Calculations on orthorhombic CuIn3La4 (Pmm2) ([010] axis strained uniaxially by -1%) with r2SCAN yield a lowest zone-centre optic mode frequency (negative when imaginary) of 25.91 cm⁻¹.
Calculations on Co2Al2PbSi (Imma) (on the lattice of Co2Al2SiGe) with HISS yield a calculated band gap of 0.0 eV.
Calculations on cubic Cu3Li (Pm-3m) ([110]–[001] shear strain: +2.4%) with vdW-DF2 (remark: doubtful) yield a mean Fermi speed of 7.756 10⁵ m/s.
With PET-OMat-S (machine-learned potential), we obtain for TiZr5 (C2/m) (remark: without LO-TO splitting) a maximum zone-center phonon frequency (no LO-TO splitting) of 165 cm⁻¹.
With B3LYP+SOC, we obtain for tetragonal ordered Cs0.5Rb0.5BrF (I4mm) (P = 3 GPa) a calculated band gap of 3.9 eV.
Calculations on monoclinic CrLiO2 (P2/c) with HSE06 yield a V/N of 9 Å³/atom. When CrLiO2 (R-3m) is measured, the volume is 8.76 Å³/atom (diffraction).
With HSE06+BSE, we obtain for BaSbAsO6 (P312) (at 8 GPa) an Eb (lowest direct exciton) of 0.633 eV and a RI at 589 nm (incl. excitons) of 1.920.
With SCAN+rVV10, we obtain for trigonal Hf2S4Se2Sn (P-3m1) a hole conductivity effective mass (directional harmonic mean) of 0.552 m_0.
Calculations on rhombohedral CuNiSi4 (R-3m) with r2SCAN (remark: without LO-TO splitting) yield a maximum zone-center phonon frequency (no LO-TO splitting) of 360 cm⁻¹.
With rSCAN, we obtain for rhombohedral AlPSeZn (R3m) a hole conductivity effective mass (directional harmonic mean) of 0.333 m_0.
With MACE-MPA-0+D3(BJ) (machine-learned potential), we obtain for trigonal Ba3HfO9SnZr (P3m1) a single-crystal elastic constant C44 of 94.89 GPa, a νH of 0.250, a longitudinal wave speed cL in a polycrystal of 6.194 km s⁻¹, a speed of sound (shear waves, polycrystal) of 3.576 km s⁻¹ and a Debye temperature ΘD from the average sound velocity of 482.6 K.
With PBEsol+SOC, we obtain for tetragonal Nb2W3Zr (P4/mmm) a near-Fermi-level density of states (DOS, window half-width ≈ 0.2 eV) of 1.010 states/eV per atom.
With r2SCAN, we obtain for rhombohedral ordered Sc0.4In0.2Al0.4N (R-3m) (P = 4 GPa) (remark: without LO-TO splitting) a maximum zone-center phonon frequency (no LO-TO splitting) of 748 cm⁻¹.
With HSE06, we obtain for monoclinic AgF8Y2 (C2/m) a near-Fermi-level density of states (DOS, window half-width ≈ 0.4 eV) of 0.215 states/eV per atom.
With SG4, we obtain for monoclinic BiGaGe2Te5 (Cm) a V/N of 28 Å³/atom.
With PBEsol, we obtain for monoclinic Ag2CuSSe3Si (Cm) (using the Ag2CdSiSSe3 cell parameters) a lowest zone-centre optic mode frequency (negative when imaginary) of 49.31 cm⁻¹.